Calculated properties

## rubidium tantalate (space group Cmmm), same cell size and shape as KTaO3
HSE06 hybrid DFT results
calculated bandgap energy: 3.57 eV

## Ag2CdSnS2Se2 (space group Fmm2)
PET-OMAD-S (machine-learned potential) results
remark: without LO-TO splitting
highest-frequency Γ mode without LO–TO splitting: 307 cm⁻¹

## MgScTa (space group P3m1)
HSE12 results
density of states within about 0.2 eV of the Fermi energy: 0.323 states/eV per atom
average Fermi velocity: 4.831 10⁵ m/s
Voigt–Reuss–Hill shear modulus: 42.98 GPa
Hill-averaged Young's modulus: 110.8 GPa
elastic stiffness constant C11: 180.4 GPa
elastic stiffness constant C12: 74.10 GPa

## Sr2Sc2O5 (space group C2/m)
N12 results
cell volume per atom: 14.6 Å³/atom

## LiLuSTe (space group P3m1)
DFT (PBEsol) results
reciprocal of the direction-averaged inverse hole effective mass: 0.321 mₑ
Voigt–Reuss–Hill shear modulus: 14.34 GPa
Hill-averaged Young's modulus: 38.73 GPa
elastic stiffness constant C11: 85.25 GPa
elastic stiffness constant C12: 28.76 GPa

## RuPd (space group R-3m)
r2SCAN meta-GGA results
product of resistivity and electron mean free path in the ab plane: 4.838 10⁻¹⁶ Ω m²
c-axis resistivity scaling figure of merit (ρ0λ): 4.497 10⁻¹⁶ Ω m²

## Pb5C2Ge3 (space group Cm)
DFT (PBEsol) results
density of states within about 0.2 eV of the Fermi energy: 0.163 states/eV per atom

## TlPbBr3 (space group R3c)
SevenNet-l3i5 (machine-learned potential) results
elastic stiffness constant C44: 7.31 GPa
VRH Poisson's ratio: 0.377
isotropic aggregate VP: 2.130 km/s
transverse elastic wave velocity in the polycrystal: 0.945 km/s
Debye temperature from elastic constants: 92.57 K

## ZrZnAl2 (space group P4/mmm)
DFT (PBEsol) results
density of states within about 0.2 eV of the Fermi energy: 0.243 states/eV per atom
average Fermi velocity: 8.346 10⁵ m/s

## ZnGaPO (space group Pca21)
HSE06 hybrid DFT results
bulk modulus: 99 GPa

## wurtzite zinc monosulfide
vdW-DF3-opt2 results
remark: without LO-TO splitting
highest-frequency Γ mode without LO–TO splitting: 333 cm⁻¹
experiment: ZnS (F-43m): highest zone-centre phonon = 278 cm⁻¹ (at 16 K, by Raman scattering)

## MnAgZnIn (space group P4mm), -0.75% uniaxial strain along [110]
r2SCAN meta-GGA results
density of states within about 0.2 eV of the Fermi energy: 0.377 states/eV per atom
average Fermi velocity: 6.017 10⁵ m/s
max. atomic spin moment ms: 3.765 Bohr magnetons
strain energy: 0.262 meV atom⁻¹
axial stress under uniaxial loading (tensile positive): -0.785 GPa

## SrLaIr (space group Cmcm)
r2SCAN meta-GGA results
Debye temperature from elastic constants: 136.0 K

## ZrRuCuZn (space group Pmmm)
DFT (PBEsol) results
bulk modulus: 165 GPa

## L12 Ni3Ge, +1.6% uniaxial deformation along [111]
HSE06 hybrid DFT results
lowest optical phonon frequency at Γ (imaginary shown as negative): 146.2 cm⁻¹

## gallium mononitride (space group P42/mnm), pressure: 12 GPa
DFT (PBEsol) results
cell volume per atom: 11.2 Å³/atom
experiment: GaN (P63mc) at ambient pressure: volume = 11.52 Å³/atom (diffraction)